Task: estimate the PBE+D3(BJ) result for a sheet of NiBr2 (R-3m) (1 layer).
Answer: magnetization M 0.67 Bohr magnetons per atom

Task: estimate the DFT (PBE) result for hexagonal Nb3CN2 (P-6m2, #187).
Answer: average volume per atom 11.1 Å³ per atom

Task: estimate the PBEsol+D3(BJ) result for Si_P in rhombohedral InGaPAs (R3m, #160) (1 of 7 replaced).
Answer: calculated HOMO-LUMO energy gap ΔE_HL 0.000 eV

Q: What does r2SCAN meta-GGA give for In4SeS3 (Pm-3m)?
A: The electronic DOS in a window of about ±0.4 eV centered on the Fermi energy is 0.421 states/eV per atom and the max. Γ phonon freq. (computed cell) is 191.0 cm-1.

Q: What does MACE-MPA-0 (machine-learned potential) give for hexagonal Na3Bi (P63/mmc, #194)?
A: The average volume per atom is 31.6 Å³ per atom.

Task: estimate the PW91 result for Ag_Ir in trigonal IrRh2 (P-3m1, #164) (-1.6% biaxial strain in the (0001) plane (cubic {111}), 11.1% Ag substitution).
Answer: electronic DOS in a window of about ±0.4 eV centered on the Fermi energy 1.280 states/eV per atom

Task: estimate the DFT-LDA result for neutral V_N (site 4 of 6) in monoclinic GaAlN2 (Cm, #8) (36-atom host supercell).
Answer: calculated max. energy gap near E_F 2.545 eV and calculated HOMO-LUMO energy gap ΔE_HL 0.000 eV

Task: estimate the PBE0@PBE result for neutral V_O (site 4 of 6) in monoclinic Ga3AlO6 (Cm, #8) (30-atom host supercell).
Answer: calculated max. energy gap near E_F 3.820 eV and calculated HOMO-LUMO energy gap ΔE_HL 3.820 eV
When Al0.5Ga1.5O3 (alloy, monoclinic beta, C2/m) is measured, the band gap is 5.15 eV (film, XPS energy loss onset).

Q: What does DFT (PBEsol) give for S_N (next to 1 Ge and 2 Si) in tetragonal GeSi5N8 (I-4, #82) (1 of 16 replaced)?
A: The a is 6.564 Å, the length of lattice vector c is 6.723 Å, the mean distance between the dopant and its 3 nearest neighbours is 2.198 Å and the per-atom volume change ΔV/V_0 is 4.699 %.

Task: estimate the r2SCAN meta-GGA result for the (100) monoclinic WMo5 surface (P2/m, #10) (5.4-Å-thick slab).
Answer: surface energy 3.35 J/m^2

Task: estimate the DFT (PBE) result for Zn substituting for Fe (site 1 of 2) in Fe2CoPt2Ni3 (C2/m) (12.5% Zn).
Answer: a 8.989 Å, b-axis length 5.290 Å, length of lattice vector c 5.184 Å, mean distance between the dopant and its 12 nearest neighbours 2.646 Å and per-atom volume change ΔV/V_0 0.410 %

Q: What does PW91 give for tetragonal Sn3Si (P-4m2, #115) (remark: doubtful: it includes the strain energy of another functional's geometry)?
A: The mixing energy relative to Si and Sn in the Fd-3m structure is 110.1 meV/atom.